{"compound": "SrCaSi", "space_group": "Pnma, No. 62", "system": "neutral Sr vacancy (V_Sr), 24-atom cell, from the pure elements", "method": "r2SCAN", "formation energy [eV]": 2.9}
{"compound": "Sn3SiGe4", "space_group": "P-43m, No. 215", "method": "PBEsol", "density of states within about 0.4 eV of the Fermi energy [states/eV per atom]": 0.053, "E_mix (ref. SiGe and SnGe, both F-43m) [meV per atom]": 27.50}
{"compound": "SnSi2 (110)", "space_group": "I4/mmm, No. 139", "system": "4.7 Å film", "method": "vdW-DF-cx", "remark": "doubtful: the k-mesh, or the interpolation on it, may be too coarse", "density of states within about 0.2 eV of the Fermi energy [states/eV per atom]": 0.525}
{"compound": "InGa3Al2P2As4", "space_group": "Pm", "method": "PBEsol", "conduction-band effective mass [m₀]": 0.07}
{"compound": "germanium monotelluride", "system": "Sb substitutional on Ge (Sb_Ge) in a sheet, 5.56% Sb", "method": "PBEsol", "theoretical widest band gap in the vicinity of the Fermi level [eV]": 0.681, "theoretical E_LUMO − E_HOMO [eV]": 0.000}
{"compound": "manganese disilicide (101)", "space_group": "I4/mcm, No. 140", "system": "3.6 Å film", "method": "PBE", "remark": "doubtful", "theoretical bandgap [eV]": 0.0}
{"compound": "HfTiO4", "space_group": "I-4m2", "system": "(100) surface, 7.7 Å film", "method": "PBE", "remark": "doubtful: it includes the strain energy of another functional's geometry", "surface energy γ [J/m²]": 0.6}
{"compound": "ZrTiN2 (100)", "space_group": "Pmmn, No. 59", "system": "6.2 Å film", "method": "PBE", "density of states within about 0.2 eV of the Fermi energy [states/eV per atom]": 0.482}
{"compound": "BiSb3STe5", "space_group": "R3m, No. 160", "system": "Se substitutional on Te (Se_Te) (site 1 of 5), 1 in 20", "method": "PBE+D3(BJ)", "remark": "doubtful", "lattice constant c [angstrom]": 58.45}
{"compound": "In2AlN2As", "space_group": "Pm, No. 6", "system": "Se substitutional on N (Se_N) (site 1 of 4), 12.5% Se", "method": "r2SCAN", "density of states within about 0.4 eV of the Fermi energy [states/eV per atom]": 0.109}
{"compound": "LaAgO2", "space_group": "R-3m, No. 166", "method": "PBE+D3", "theoretical Eg (direct) [eV]": 3.108}
{"compound": "Hf4S3Se5", "space_group": "Cm, No. 8", "system": "sheet, 2 layers", "method": "PBE+D3(BJ)", "remark": "doubtful", "conduction-band effective mass [m₀]": 0.36}
{"compound": "CaPd2Ge2 (100)", "space_group": "I4/mmm, No. 139", "system": "4.3 Å film", "method": "PBEsol", "density of states within about 0.2 eV of the Fermi energy [states/eV per atom]": 0.717}
{"compound": "Ag2Nb4O11", "space_group": "R3c, No. 161", "system": "N substitutional on O (N_O) (site 5 of 5), 1 in 22", "method": "B3LYP", "remark": "doubtful", "theoretical widest band gap in the vicinity of the Fermi level [eV]": 1.929, "lab value": "undoped Ag2Nb4O11 (R3c): band gap 3.1 eV"}
{"compound": "CsKZnS2O6", "space_group": "R3m, No. 160", "method": "SevenNet-0 (machine-learned potential)", "heat of formation [eV per atom]": -1.6}
{"compound": "W3MoS8", "space_group": "Pmm2", "system": "neutral S vacancy (site 3 of 4), 24-atom cell, from the pure elements", "method": "r2SCAN+D3(BJ)", "formation energy [eV]": 3.5}
{"compound": "Li2BrCl", "space_group": "P4/mmm, No. 123", "method": "r2SCAN", "theoretical bandgap [eV]": 6.4}
{"compound": "SnSi4C2Ge3 (010)", "space_group": "Cm, No. 8", "system": "7.3 Å film", "method": "r2SCAN", "remark": "doubtful: it includes the strain energy of another functional's geometry", "surface energy γ [J/m²]": 1.2}
{"compound": "gamma-aluminium hydride (010)", "system": "3.7 Å film", "method": "r2SCAN", "theoretical bandgap [eV]": 3.9, "lab value": "bulk AlH3 (R-3c): optical gap 3.72 eV (powder, UV-vis diffuse reflectance absorption edge)"}
{"compound": "SrTe2 (001)", "space_group": "Pa-3, No. 205", "system": "11.9 Å film", "method": "HSE06@PBE", "theoretical Eg (direct) [eV]": 2.253}
{"compound": "aluminium phosphide (0001)", "space_group": "R-3m, No. 166", "system": "6.6 Å film", "method": "PET-OMAD-S (machine-learned potential)", "surface energy γ [J/m²]": 0.9}
{"compound": "GaAlAs2", "space_group": "P3m1", "system": "Cd substituting for Ga (site 3 of 3), 1 in 9", "method": "MACE-MPA-0+D3(BJ) (machine-learned potential)", "energy of substitution [eV]": 1.1}
{"compound": "Al2GaB3N3P3", "space_group": "P31m, No. 157", "method": "CHGNet 0.3.0 (machine-learned potential)", "mean atomic volume [Å³/atom]": 12}
{"compound": "Rb3NbO8", "space_group": "I-42m", "method": "mBJ", "theoretical widest band gap in the vicinity of the Fermi level [eV]": 4.138, "theoretical E_LUMO − E_HOMO [eV]": 4.138}
{"compound": "2H-WSSe", "system": "Sb substitutional on Se (Sb_Se), 1 in 8", "method": "LDA", "remark": "doubtful", "M_tot per cell [μ_B]": 0.001, "maximum atom-resolved spin moment [μ_B]": 0.000}
{"compound": "In2Ga3AlSb6", "space_group": "P3m1", "system": "neutral In vacancy (site 1 of 2), 36-atom cell", "method": "PBEsol+D3", "remark": "doubtful: the moment doesn't fit the electron count, so bands are partly filled on this k-mesh", "M_tot per cell [μ_B]": 0.526, "maximum atom-resolved spin moment [μ_B]": 0.047}
{"compound": "YNaOS", "space_group": "P3m1", "system": "(11-20) surface, 4.2 Å film", "method": "LDA", "EA [eV]": 2.5}
{"compound": "Co23B6", "space_group": "Fm-3m, No. 225", "system": "neutral C interstitial (C_i), 29-atom cell", "method": "vdW-DF-cx", "density of states within about 0.4 eV of the Fermi energy [states/eV per atom]": 1.122, "spin polarization near EF [%]": -47.72, "M_tot per cell [μ_B]": 24.52, "maximum atom-resolved spin moment [μ_B]": 1.865}
{"compound": "Mo3CrN4", "space_group": "P-6m2, No. 187", "system": "neutral Cr vacancy (V_Cr), 32-atom cell, from the pure elements", "method": "PBE", "remark": "doubtful: it includes the strain energy of another functional's geometry", "formation energy [eV]": 1.3}
{"compound": "Ga2LuAlO6", "space_group": "R3, No. 146", "method": "PBEsol", "remark": "doubtful", "average bond length from Lu to its 6 closest atoms [angstrom]": 2.190}
{"compound": "PbCaO2 (100)", "space_group": "Pmma, No. 51", "system": "4.9 Å film", "method": "PBE0@PBE", "EA [eV]": 1.0}
{"compound": "InAl4As4Sb", "space_group": "Imm2, No. 44", "system": "Si substitutional on Al (Si_Al) (site 2 of 4), 1 in 12", "method": "LDA", "lattice parameter along the a axis [angstrom]": 4.102, "cell length b [angstrom]": 4.130, "lattice constant c [angstrom]": 28.98, "⟨dNN⟩ (dopant site, 4-fold coordination) [angstrom]": 2.507, "lattice volume change on a per-atom basis [%]": -0.244}